DFT results

compound, symmetry, system, functional, remark, result, measured
MgHgSe2, Cc, -, DFT (PBEsol), -, energy relative to the Cm order 0.260 meV/atom, -
LiMg2Sc2, I4/mmm, (100) plane strained biaxially by +3%, DFT (PBEsol), -, "density of states within about 0.2 eV of the Fermi level 1.084 states/eV per atom; energy relative to the unstrained cell 7.239 meV/atom; mean in-plane stress, positive in tension 1.744 GPa", -
Al3InS4, P6_3mc, (0001) plane strained biaxially by +3%, r2SCAN+D3(BJ), -, calculated band gap 1.45 eV, -
Co2IrMoSi5, Cm, -, DFT (PBEsol), -, density of states within about 0.2 eV of the Fermi level 0.339 states/eV per atom, -
NaScTe2, R-3m, -, DFT (PBEsol), without LO-TO splitting, highest zone-center phonon 244 cm⁻¹, -
Pb3SSe3Zn, Amm2, 1 GPa, HSE06 hybrid DFT, -, longest distance from Pb to its first shell of neighbours 3.286 Å; change in volume -3.061 %, -
FePd, R-3m, -, LDA (VWN), -, magnetic moment 1.56 μB per atom, "Fe0.5Pd0.5 (alloy, Fm-3m): saturation moment per atom 1.586 μB"
YPO4, P6222, -, HSE06 hybrid DFT, -, calculated smallest direct gap 6.302 eV, YPO4 (I41/amd): band gap 8.1 eV
Ba2O5Sc2, P4/mmm, -, MN12-SX, -, calculated band gap 2.54 eV, -
AlN2Y, C2/m, -, r2SCAN meta-GGA, -, volume 11.8 Å³ per atom, -
AuIn2Pd, P-3m1, -, HSE06 hybrid DFT, -, density of states within about 0.2 eV of the Fermi level 0.345 states/eV per atom; mean Fermi velocity 11.18 10⁵ m/s, -
MgZn4Se4Te, Imm2, -, LC-ωPBE, "doubtful: the k-mesh, or the interpolation on it, may be too coarse", calculated smallest direct gap 7.970 eV, -
Ge2Pb3RuY3, P-62m, cell parameters taken from Y3RuGa3Ge2, v2-sregTM, doubtful, density of states within about 0.2 eV of the Fermi level 0.437 states/eV per atom, -
CrRh4RuAl2, P4/mmm, -, DFT (PBEsol), -, magnetic moment 0.29 μB per atom, -
Pt4S, P-421c, -, DFT (PBEsol), -, formation energy 0.09 eV per atom, -
triclinic CaGe2O5, -, (010) plane strained biaxially by +3%, HSE06 hybrid DFT, -, "calculated smallest direct gap 4.122 eV; energy relative to the unstrained cell 17.11 meV/atom; mean in-plane stress, positive in tension 8.036 GPa", -
Ga2S4Zn, P-3m1, cell parameters taken from ZnIn2S4, MGGAC, -, electron effective mass 0.29 electron masses, -
Ga2LaSi2, P-3m1, -, BEEF-vdW, -, volume 22.2 Å³ per atom, -
F6MgSn, Fm-3m, -, MACE-MPA-0 (machine-learned potential), -, bulk modulus 71 GPa, -
Bi2SeSr4, I4/mmm, -, DFT (PBEsol), without LO-TO splitting, highest zone-center phonon 262 cm⁻¹, -
C12H12Cl4AuN2, P-1, -, r2SCAN+D3(BJ), -, density 2.420 g/cm³; mean distance to the nearest neighbour 1.308 Å; lattice constant a 6.772 Å; lattice constant b 7.307 Å; lattice constant c 8.312 Å; mean distance from the Au site to its 4 nearest neighbours 2.441 Å, -
BaCrPO6, P312, -, MACE-MPA-0 (machine-learned potential), -, elastic constant C44 31.34 GPa; Poisson's ratio (Hill average) 0.339; longitudinal speed of sound in a polycrystal 5.950 km/s; transverse speed of sound in a polycrystal 2.936 km/s; elastic Debye temperature 414.0 K, -
Ca3CoNb2O9, P-3m1, -, DFT (PBEsol), -, formation energy -2.61 eV per atom, -
NaRhCl6, R-3, -, SevenNet-l3i5 (machine-learned potential), -, bulk modulus 10 GPa, -